Computed values

Q: What does HSE03+SOC give for ZrVCN [Pmma]?
A: The theoretical band gap is 0.00 eV.

Q: What does rev-vdW-DF2 give for hexagonal bismuth selenide chloride [P6_3mc, No. 186]?
A: The formation enthalpy is -0.73 eV/atom.

Task: estimate the LDA result for In4HgSeTeS [P2/m] (1 + 1 superlattice) (remark: doubtful: it includes the strain energy of another functional's geometry).
Answer: formation enthalpy -0.35 eV/atom

Q: What does r²SCAN give for monoclinic NiRhTa2 [P2/m, No. 10] (periodic 4/4 multilayer)?
A: The formation enthalpy is -0.29 eV/atom.

Q: What does LDA give for 1T-SSeSn (periodic 1/1 multilayer)?
A: The theoretical band gap is 0.62 eV.
Experiment gives SSeSn (alloy, P-3m1) a band gap of 1.59 eV (nanostructure, diffuse reflectance).

Q: What does r2SCAN+D3(BJ) give for ZrTiS4 [P2/m]?
A: The avg. distance from S to its 3 NNs is 2.492 angstrom.

Q: What does WC give for tetragonal AsIr2LaSi [I4mm, No. 107]?
A: The formation enthalpy is -0.88 eV/atom.

Q: What does r2SCAN+D3(BJ) give for Y2H2ClI3 [P3m1]?
A: The harmonic average of the effective mass of holes over crystal directions is 1.187 m_e.

Q: What does HSE06@PBE give for CuAu-ordered Al0.5Ga0.5N (periodic 1/1 multilayer)?
A: The theoretical band gap is 4.18 eV.

Q: What does SevenNet-l3i5 (machine-learned potential) give for trigonal Al4Co4GaGe [P-3m1, No. 164] (periodic 1/1 multilayer)?
A: The modulus of rigidity (Hill average) is 67.83 GPa, the isotropic Young's modulus in the Voigt–Reuss–Hill (VRH) scheme is 177.6 GPa, the elastic constant C11 is 237.5 GPa, the elastic constant C12 is 117.7 GPa, the elastic constant C13 is 101.1 GPa and the elastic constant C33 is 279.9 GPa.

Q: What does r²SCAN give for tetragonal GaHf2 [I4/mcm, No. 140] (remark: doubtful: two programs disagree under PBEsol)?
A: The theoretical density is 12.13 g/cm3.

Q: What does EAM (force field) give for rhombohedral Co3Cu3Pt2 [R-3m, No. 166] (periodic 1/1 multilayer)?
A: The modulus of rigidity (Hill average) is 52.97 GPa, the isotropic Young's modulus in the Voigt–Reuss–Hill (VRH) scheme is 144.6 GPa, the ν (Hill average) is 0.365, the polycrystalline longitudinal sound velocity is 4.326 km/s, the speed of sound (shear waves, polycrystal) is 1.997 km/s and the Debye temperature derived from elastic moduli is 293.9 K.

Task: estimate the PBEsol result for tetragonal Ga2SSe2 [I4_1md, No. 109].
Answer: speed of sound (shear waves, polycrystal) 1.611 km/s and Debye temperature derived from elastic moduli 178.5 K

Q: What does MACE-MPA-0 (machine-learned potential) give for orthorhombic CoFe2Ir7Ni2 [Cmm2, No. 35] (periodic 2/2 multilayer)?
A: The bulk modulus B_0 is 287 GPa.

Task: estimate the r2SCAN+D3(BJ) result for orthorhombic AgC4CuN6 [Amm2, No. 38] (periodic 2/2 multilayer).
Answer: electron band mass 0.39 m_e

Task: estimate the vdW-DF2 result for rhombohedral AsSSc2 [R-3m, No. 166].
Answer: density of states within about 0.4 eV of the Fermi energy 0.434 states/eV per atom

Task: estimate the OFR2 result for tetragonal MnNi6Pt [P4/mmm, No. 123] (periodic 1/1 multilayer).
Answer: magnetization M 0.90 μ_B/atom

Task: estimate the HSE06 result for K2Na2PoTe [P4/nmm] (2 + 2 superlattice).
Answer: theoretical band gap 2.17 eV

Task: estimate the MACE-MPA-0 (machine-learned potential) result for cubic AlV4W [F-43m, No. 216].
Answer: modulus of rigidity (Hill average) 57.27 GPa, isotropic Young's modulus in the Voigt–Reuss–Hill (VRH) scheme 156.2 GPa, elastic constant C11 259.1 GPa, elastic constant C12 156.0 GPa, elastic constant C44 61.45 GPa and frequency of the highest optical mode at Γ in the computed cell 227.1 cm^-1

Task: estimate the PBEsol result for Ni6CuAu [P2/c] (2 + 2 superlattice).
Answer: formation enthalpy 0.06 eV/atom

Task: estimate the r²SCAN result for hexagonal AgGa2HgO4 [P-6m2, No. 187].
Answer: density of states within about 0.4 eV of the Fermi energy 0.257 states/eV per atom

Q: What does PBEsol give for monoclinic AgAuBa2F2O4Sr2 [Cm, No. 8] (periodic 2/2 multilayer)?
A: The modulus of rigidity (Hill average) is 12.26 GPa, the isotropic Young's modulus in the Voigt–Reuss–Hill (VRH) scheme is 33.98 GPa, the frequency of the highest optical mode at Γ in the computed cell is 591.6 cm^-1, the ν (Hill average) is 0.386, the polycrystalline longitudinal sound velocity is 3.363 km/s and the speed of sound (shear waves, polycrystal) is 1.450 km/s.

Q: What does MS1 give for orthorhombic Cu2MoNi3Pd2 [Pmm2, No. 25] (periodic 1/1 multilayer)?
A: The density of states within about 0.4 eV of the Fermi energy is 1.011 states/eV per atom.

Q: What does HSE06 give for Y2PdAl [Amm2] (remark: doubtful: it includes the strain energy of another functional's geometry)?
A: The formation enthalpy is -0.75 eV/atom.

Q: What does r²SCAN give for orthorhombic Cd2IrSn2 [Aea2, No. 41] (periodic 1/1 multilayer)?
A: The formation enthalpy is 0.00 eV/atom.

Task: estimate the PBEsol result for monoclinic Co4NiPt [P2_1/m, No. 11] (periodic 4/4 multilayer).
Answer: theoretical density 12.01 g/cm3, mean nearest-neighbour (NN) spacing 2.432 angstrom, unit cell dimension a 7.545 angstrom, b-axis lattice constant 3.560 angstrom, unit-cell parameter c 10.08 angstrom and conventional unit-cell parameter β 90.03 degrees

Q: What does N12-SX give for TaTi [Pm-3m] (1 + 1 superlattice)?
A: The density of states within about 0.4 eV of the Fermi energy is 1.455 states/eV per atom.

Task: estimate the rVV10 result for monoclinic ordered SnS0.25Se0.75 [Pm, No. 6] (remark: doubtful: it includes the strain energy of another functional's geometry).
Answer: formation enthalpy -0.48 eV/atom

Task: estimate the TASK result for tetragonal NiRh2W [I4/mmm, No. 139].
Answer: density of states within about 0.4 eV of the Fermi energy 0.848 states/eV per atom

Q: What does SevenNet-0 (machine-learned potential) give for tetragonal BaGe2NiRu [I-4m2, No. 119] (remark: doubtful: it relaxed to a cell whose proportions differ from the given one's by over 8%)?
A: The modulus of rigidity (Hill average) is 21.96 GPa, the isotropic Young's modulus in the Voigt–Reuss–Hill (VRH) scheme is 58.55 GPa, the elastic constant C11 is 104.8 GPa, the elastic constant C12 is 44.93 GPa, the elastic constant C13 is 47.43 GPa and the elastic constant C33 is 59.41 GPa.

Q: What does HSE12s give for tetragonal AlCu2GaN2Sr2 [P4mm, No. 99] (periodic 1/1 multilayer)?
A: The mean atomic volume is 17.4 Å³/atom.

Q: What does PBEsol give for NaLiTiCrSe4 [P2/m] (1 + 1 superlattice)?
A: The magnetization M is 0.49 μ_B/atom.